Computed values

[AK13] Ba1 Cr2 O5 (Pmmn), +4.5% uniaxial strain along [001], other dimensions held: net moment = 0.00 μB per atom
[SevenNet-0 (machine-learned potential)] Ir6 Ta1 W1 (P-6m2), +1% biaxial strain in the (0001) plane: volume = 15.2 Å³ per atom
[r2SCAN] C1 Mo1 N1 Ta1 (P3m1): density = 11.70 g/cm³, mean distance to the nearest neighbour = 2.202 Å, lattice constant a = 2.944 Å, lattice constant c = 11.45 Å, mean distance from the Ta site to its 6 nearest neighbours = 2.250 Å
[PBEsol] Co1 Ni1 Ru2 Si4 Sr4 (P1): density of states within about 0.4 eV of the Fermi level = 0.615 states/eV per atom
[r2SCAN] Rh1 Sn1 (Pnma), +1.2% biaxial strain in the (100) plane: volume = 19.1 Å³ per atom [experiment: unstrained Rh1 Sn1 (P213): volume 16.92 Å³/atom (diffraction)]
[PET-OMat-S (machine-learned potential)] Ga1 In2 N5 Sc2 (R3m), at 5 GPa: volume = 11.5 Å³ per atom
[HSE06] Al7 Nb2 Ni2 Ta1 (Cm), +1.5% uniaxial strain along [010]: calculated band gap = 0.00 eV
[r²SCAN+D3(BJ)] Ag1 Cu1 O3 Sb1 (Pc), at 10 GPa: volume = 11.9 Å³ per atom
[WC] Au1 Cl4 Na5 (C2/m) (remark: doubtful): mean electron mass = 0.54 electron masses
[LDA] CuNCO (P21/m), +0.75% biaxial strain in the (001) plane: calculated band gap = 3.13 eV
[LDA] N2 Se2 Sr5 (C2/m), at 8 GPa: calculated band gap = 0.80 eV
[r2SCAN] Al7 As6 P1 (R3m), +1% biaxial strain in the (0001) plane: mean electron mass = 0.33 electron masses
[MS0] B6 Nb4 W1 (Cmmm) (remark: doubtful: it includes the strain energy of another functional's geometry): energy of formation = -0.56 eV per atom
[PBEsol] Cr1 Mn1 Pt6 (P4/mmm), -1% biaxial strain in the (110) plane: net moment = 0.84 μB per atom
[r2SCAN] Fe5B2 (C2/c) (remark: doubtful; without LO-TO splitting): top optical phonon = 642 cm⁻¹
[PET-OMAD-S (machine-learned potential)] H8 Sn1 Sr2 (C2/m), -1% biaxial strain in the (001) plane: energy relative to the unstrained cell = 0.485 meV/atom, mean in-plane stress, positive in tension = -0.589 GPa
[r²SCAN+SOC] Hf2 In1 Sc4 Tl1 (P4/mmm), -0.75% biaxial strain in the (001) plane: calculated band gap = 0.00 eV
[AM05] AgCo8 (I4/mmm) (remark: doubtful: it includes the strain energy of another functional's geometry): energy of formation = 0.17 eV per atom
[HSE06] L12 Cu3Ag (Pm-3m): calculated band gap = 0.00 eV
[HSE06+BSE] α-quartz SiO2 (P3221), +3% shear strain between [0001] and [11-20]: binding energy of the lowest direct exciton = 1.234 eV, refractive index at 589 nm with excitons = 1.595 [experiment: unstrained SiO2 (quartz, P3121): refractive index 1.544 (optical frequencies); unstrained SiO2 (α-quartz, P3121): exciton binding energy 0.6 eV (single crystal, approximate, absorption edge minus first exciton peak)]
[PBEsol] Fe1 Ni2 Pt3 (Cmmm): energy of formation = -0.16 eV per atom
[rev-vdW-DF2] Ag2 Cl6 Zr1 (R-3): bulk modulus = 23 GPa
[AM05] WMnFeZn (F-43m): density of states within about 0.2 eV of the Fermi level = 0.910 states/eV per atom, mean Fermi velocity = 1.858 10⁵ m/s, spin polarisation near the Fermi level = -72.52 %, largest spin moment on one atom = 0.589 μB
[PBEsol] Bi1 F1 Pb1 Se2 (P4/nmm): mean electron mass = 0.19 electron masses